According to PBEsol, a lithium substitutional on vanadium in B2 RuV in Pm-3m (site fraction 1/16) has a density of electronic states g(E) within roughly 0.4 eV on either side of the Fermi level of 1.275 states/eV per atom.

At the r2SCAN level, the MoSn₅ (100) surface in I4/mcm (thickness t = 7.1 Å) (remark: doubtful) shows a density of electronic states g(E) within roughly 0.2 eV on either side of the Fermi level of 0.464 states/eV per atom.

At the r2SCAN level, Cd₅Se₅TeZn in Pmm2 shows a calculated largest eigenvalue gap in the neighborhood of the Fermi level of 0.889 eV and a calculated energy gap between occupied and unoccupied states of 0.889 eV.

According to HISS, CHfN₂Nb₂ in I4mm has a density of electronic states g(E) within roughly 0.4 eV on either side of the Fermi level of 0.203 states/eV per atom.

At the PBEsol level, a neutral strontium monovacancy in BiHSrZn in P3m1 (36-atom simulation cell) shows a calculated largest eigenvalue gap in the neighborhood of the Fermi level of 0.487 eV and a calculated energy gap between occupied and unoccupied states of 0.000 eV.

At the r2SCAN level, a neutral arsenic-on-tantalum antisite defect (next to 4 As, 1 Nb, 4 P and 2 Ta) in As₅Nb₂P₃Ta₂ in Cm (36-atom simulation cell) shows a mean radial shift ⟨Δr⟩ of the defect's first neighbours (negative if inward) of 0.097 angstrom and a largest atomic shift in the host crystal of 0.204 angstrom.

At the HSE06 level, Pb4CdTe5 in Immm shows a cell parameter a of 4.537 angstrom, a cell length b of 6.473 angstrom, a cell length c of 22.65 angstrom, a ρ of 7.886 g/cm3, a mean NN distance of 3.157 angstrom and an average nearest-neighbor distance around Te (CN = 6) of 3.217 angstrom.

According to r2SCAN, In₆S₂Se₃Te in Cm has an orientationally averaged effective hole mass (harmonic average) of 0.264 m_0.

According to TASK, an ultrathin sheet of InSSb in Cm (1 monolayer) (remark: doubtful) has a valence band maximum below the vacuum level of 6.86 eV.

According to HSE06, a neutral arsenic monovacancy (site 1 of 2) in As₂In₃P in P2₁ (24-atom simulation cell) has a calculated energy gap between occupied and unoccupied states of 0.000 eV.

At the BEEF-vdW level, Cu₂Mg₃Rh in P-3m1 (remark: doubtful: it includes the strain energy of another functional's geometry) shows an E_f of -0.25 eV per atom.

According to PBEsol, Pd substituting for Au (5-fold site) in BaAu2GaAl in Cmme (1 in 12) has a cell parameter a of 6.553 angstrom, a cell length b of 6.518 angstrom, a cell length c of 10.32 angstrom, a mean distance between the dopant and its 5 nearest neighbours of 2.571 angstrom and a change in average atomic volume of -0.457 %.

At the r2SCAN+rVV10 level, a neutral selenium-on-tellurium antisite defect in Ge₄Se₃Te in Pm (32-atom supercell, referenced to the pure elements) shows a ΔEf of -0.49 eV.

At the HSE12 level, the InRh₃ (100) surface in Pmmn (thickness t = 4.5 Å) shows a calculated energy band gap of 0.00 eV.

According to HSE06, the BaPdZn₂ (11-20) surface in R3m (thickness t = 6.6 Å) has a vacuum work function of 2.85 eV.

According to HLE17, Na substituting for Ba (site 3 of 3) in Ba5Nb4O15 in P-3m1 (1 in 5) has a net spin magnetization integrated over the cell of 1.008 μB and a highest spin moment of any atom of 0.174 μB.

According to MS1, a neutral Ta vacancy (site 2 of 2) in Ta3WTi2C6 in P-1 (24-atom cell) has a density of electronic states g(E) within roughly 0.4 eV on either side of the Fermi level of 0.260 states/eV per atom.

When Li2O (Fm-3m) is measured, the volume is 8.22 Å³/atom (diffraction). According to r2SCAN, Li₂O in Fm-3m has a volume per atom of 8.0 Å^3/atom.

According to r2SCAN+SOC, a palladium substitutional on ruthenium in RuSiY in P4/nmm (site fraction 1/8) has a density of electronic states g(E) within roughly 0.4 eV on either side of the Fermi level of 0.556 states/eV per atom.

According to LDA, Se₃Sn₄Te in Pm-3m (remark: doubtful: the cell and its end members may not have kept one structure) has an alloy formation enthalpy from the Fm-3m parent compounds SnTe and SnSe of 23.68 meV/atom.

According to MS2, SiTaV in P-62m has a calculated energy band gap of 0.00 eV.

In the lab, bulk AgInS2 (Pna21) shows a band gap of 1.98 eV (300 K, polarized electroreflectance). According to HSE06, the orthorhombic AgInS₂ (100) surface (thickness t = 3.5 Å) has a calculated energy band gap of 3.06 eV.

According to PBEsol, CCsFO₃Sr in Amm2 (remark: doubtful: it relaxed to a cell whose proportions differ from the given one's by over 8%) has a calculated largest eigenvalue gap in the neighborhood of the Fermi level of 4.358 eV and a calculated energy gap between occupied and unoccupied states of 4.358 eV.

At the MS1 level, the NbNi₂ (001) surface in I4/mmm (thickness t = 7.8 Å) shows a surface energy σ of 2.62 J m⁻².